1. Ti3MoCN in Amm2: PBEsol (remark: without LO-TO splitting) maximum zone-center phonon frequency (no LO-TO splitting) 738 cm^-1
2. anti-ReO3 copper nitride, -1.5% uniaxial strain along [111]: AM05 (remark: without LO-TO splitting) maximum zone-center phonon frequency (no LO-TO splitting) 674 cm^-1 [experiment: Cu3N (cubic anti-ReO3, Pm-3m): highest zone-centre phonon 629.1 cm⁻¹ (film, FTIR reflectivity and transmissivity)]
3. calcium zinc selenide (CaZn3Se4) in Pm: PBEsol (remark: without LO-TO splitting) maximum zone-center phonon frequency (no LO-TO splitting) 257 cm^-1
4. nickel silver germanide (Ni2AgGe) in P4/mmm: N12 (remark: doubtful: it relaxed to a cell whose proportions differ from the given one's by over 8%; without LO-TO splitting) maximum zone-center phonon frequency (no LO-TO splitting) 267 cm^-1